First-principles data

| formula | symmetry | system | method | remark | directionally averaged hole effective mass (harmonic mean) [mₑ] | measured |
|---|---|---|---|---|---|---|
| Cs₂ZnS₂ | No. 72 | - | DFT-r2SCAN | - | 1.912 | - |
| wurtzite InP | No. 186 | +2.25% shear deformation between [0001] and [11̄00] | r²SCAN+D3(BJ) | - | 0.201 | InP (P63mc): hole mass 0.81 m_e (nanostructure, along c, magneto-photoluminescence up to 29 T) |
| ordered K₀.₅Na₀.₅NbO₃ | No. 25 | - | AM05 | doubtful | 1.573 | - |
| CH3Br | Cmc21 | - | r²SCAN+D3(BJ) | doubtful | 2.508 | - |